Pb2SnTiO6 (P4mm) by DFT (PBE) → compression modulus 71 GPa
SnSi4C5 (I-4), at 6 GPa by PBE0@PBE → calculated minimum direct band gap 3.643 eV
InAlAsP (Pmm2) by SCAN → calculated minimum direct band gap 1.259 eV
CaZnRh4O8 (F-43m) by MACE-MPA-0 (machine-learned potential) → average volume per atom 12.3 Å³/atom
WP (P-6m2) by MACE-MPA-0 (machine-learned potential) → average volume per atom 14.4 Å³/atom [experimental value: WP (Pnma): volume = 14.39 Å³/atom (diffraction)]
Ba2RuSnO6 (Fm-3m) by WC → calculated VBM–CBM gap 0.00 eV
LuYSi2O7 (C2/c) by DFT-LDA → average electron effective mass 0.49 m₀
orthorhombic Ca2Si, +3.6% [100]/[010] shear strain by HSE06@PBE → calculated VBM–CBM gap 0.67 eV [experimental value: unstrained Ca2Si (Pnma): band gap = 0.9 eV (298 K, from conductivity slope or optical absorption edge, not stated which)]
Ba2CaCr10Cd (Immm) by DFT (PBE) → a 4.005 Å, length of lattice vector b 11.19 Å, cell length c 13.35 Å
Al3PAs2 (P3m1), -1.2% (0001) biaxial strain by DFT (PBEsol) → calculated minimum direct band gap 2.191 eV
SrPbSbI (R3m) by optB88-vdW → average volume per atom 39.7 Å³/atom
AlNbC2 (P6_3mc) by DFT (PBEsol) → calculated VBM–CBM gap 0.50 eV
RuNiGe2 (P4/mmm), +1.8% shear strain between [110] and [001] by PET-OMat-S (machine-learned potential) → strain energy per atom 0.397 meV/atom, σ_shear 0.492 GPa
CoPdSi2 (P4mm) by DFT (PBE) → ρ 7.133 g/cm^3, mean nearest-neighbor separation 2.355 Å, a 3.194 Å, cell length c 5.056 Å, mean bond length between the Pd site and its 6 nearest neighbours 2.494 Å
ZnSnO3 (R32), started as R3 by HSE06@PBE → calculated minimum direct band gap 3.066 eV [experimental value: ZnSnO3 (R-3): band gap = 3.7 eV (powder, optical absorption)]
Mo2SeTe3 (P3m1) by HSE06@PBE → calculated VBM–CBM gap 0.86 eV
LuScTa2O8 (P2), -1% uniaxial strain along [001] by DFT (PBEsol) → average volume per atom 11.8 Å³/atom
PbSiGe2 (P3m1) by MACE-MPA-0 (machine-learned potential) → average volume per atom 26.9 Å³/atom
Cs2ThF6 (P-62m) by HSE06 hybrid DFT → calculated VBM–CBM gap 8.61 eV
Mg2ZnO3 (P-3m1), +2% biaxial strain in (0001), no Poisson relaxation by BLYP → strain energy per atom 7.872 meV/atom, average in-plane stress (tensile positive) 4.764 GPa
MgZnGe2O6 (R3), -1.6% uniaxial strain parallel to [11-20] by rigid-ion Morse (force field) → strain energy per atom 2.388 meV/atom, longitudinal stress in uniaxial tension (+) or compression (−) -4.881 GPa
NiCu3 (Pm-3m) by PET-OMAD-S (machine-learned potential) → v_L (polycrystal) 5.078 km/s, polycrystalline transverse sound velocity 2.474 km/s, θ_D from the mean sound velocity 371.9 K
KNbO3 (Amm2), -1% uniaxial strain along [100] by DFT (PBE) → strain energy per atom 0.993 meV/atom, longitudinal stress in uniaxial tension (+) or compression (−) -2.365 GPa
FeCo9 (Amm2), -2% uniaxial strain parallel to [010] by EAM (force field) → strain energy per atom 2.228 meV/atom, longitudinal stress in uniaxial tension (+) or compression (−) -3.660 GPa